Calculated properties

WC gives Sn2SeTe (space group Pmm2) an atomic volume of 29.5 Å³/atom.
r²SCAN+D3(BJ) gives AgZn2AlS4 (space group I-42m) an atomic volume of 20.1 Å³/atom.
DFT (r2SCAN) predicts that TaW2Ru2 (space group I4/mmm) has an atomic volume of 15.7 Å³/atom.
DFT (r2SCAN) gives LaYGe2 (space group Amm2) an atomic volume of 25.0 Å³/atom.
SOGGA11 predicts that Hf8CuRuRh2 (space group I4/mmm) has an atomic volume of 19.3 Å³/atom.
DFT-LDA gives SrAuIn2Ge (space group I4mm) (+0.5% uniaxial strain along [110]) an atomic volume of 23.4 Å³/atom.
DFT (r2SCAN) predicts that LiInP (space group P-3m1) has an atomic volume of 20.9 Å³/atom.
r²SCAN+SOC predicts that PbCaO2 (space group Pnma) (under 8 GPa) has an atomic volume of 15.5 Å³/atom.
As measured, CaCO3 (R-3c) has a volume of 12.27 Å³/atom (diffraction). hybrid DFT (HSE06) predicts that CaCO3 (space group R32) has an atomic volume of 12.6 Å³/atom.
DFT (r2SCAN) predicts that Sc2SSe2 (space group Immm) has an atomic volume of 23.3 Å³/atom.
DFT (PBEsol) gives Sr2ZnAsSb (space group P2_1/m) an atomic volume of 30.0 Å³/atom.
DFT (r2SCAN) predicts that LuGaO3 (space group R-3c) has an atomic volume of 10.7 Å³/atom.
SOGGA predicts that RuPt (space group Pmmn) has an atomic volume of 14.0 Å³/atom.
As measured, SnZr3 (Pm-3n) has a volume of 22.31 Å³/atom (diffraction). DFT (r2SCAN) predicts that SnZr3 (space group I4/mmm) has an atomic volume of 22.6 Å³/atom.
DFT-LDA predicts that MgCd3S4 (space group P3m1) (+3% [0001] uniaxial strain) has an atomic volume of 23.8 Å³/atom.
DFT (PBEsol) predicts that Ge2Si (space group P3m1) (biaxially strained by -1.5% in the (0001) plane) has an atomic volume of 21.2 Å³/atom.
DFT (PBEsol) predicts that TiIrCu4 (space group F-43m) has an atomic volume of 12.3 Å³/atom.
In the lab, ZrO2 (P21/c) at ambient pressure shows a volume of 11.70 Å³/atom (diffraction). PET-OMAD-S (machine-learned potential) predicts that monoclinic ZrO2 (space group P21/c) (at 15 GPa) has an atomic volume of 10.5 Å³/atom.
r²SCAN+rVV10 predicts that PtZr2S3Se3 (space group P3m1) has an atomic volume of 22.8 Å³/atom.
r²SCAN-L gives LiRuF6 (space group P312) an atomic volume of 11.6 Å³/atom.
HSE12s predicts that Nb6Ga2C (space group P4/mmm) has an atomic volume of 16.0 Å³/atom.
hybrid DFT (HSE06) predicts that In3GaPAs3 (space group R3m) has an atomic volume of 26.4 Å³/atom.
DFT-LDA predicts that NaGaGeO4 (space group I-4) (remark: doubtful: it relaxed to a cell whose proportions differ from the given one's by over 8%) has an atomic volume of 13.5 Å³/atom.
MACE-MPA-0 (machine-learned potential) predicts that Ag2CrO2 (space group P-3m1) has an atomic volume of 13.9 Å³/atom.
PBE0 predicts that LiAg2NbSe2S2 (space group P2) has an atomic volume of 29.3 Å³/atom.
WC predicts that AuNi2Zn (space group I-4m2) has an atomic volume of 12.6 Å³/atom.
DFT (PBEsol) gives CsNaMoCl6 (space group P312) (+1.2% biaxial strain in the (0001) plane) an atomic volume of 33.5 Å³/atom.
PET-OMAD-S (machine-learned potential) predicts that Zn5S3SeTe (space group Imm2) has an atomic volume of 21.5 Å³/atom.
DFT (PBEsol) predicts that CsRbAu2Te2Se4 (space group C2) (+0.5% [100] uniaxial strain) has an atomic volume of 31.1 Å³/atom.
DFT (PBEsol) gives MgCdSc8Zr2 (space group I4/mmm) (+1.6% biaxial strain in the (110) plane) an atomic volume of 23.2 Å³/atom.
rev-vdW-DF2 gives MgHgO2 (space group R-3m) an atomic volume of 13.6 Å³/atom.
MACE-MPA-0 (machine-learned potential) gives Lu2TiCo3 (space group P2/m) an atomic volume of 16.0 Å³/atom.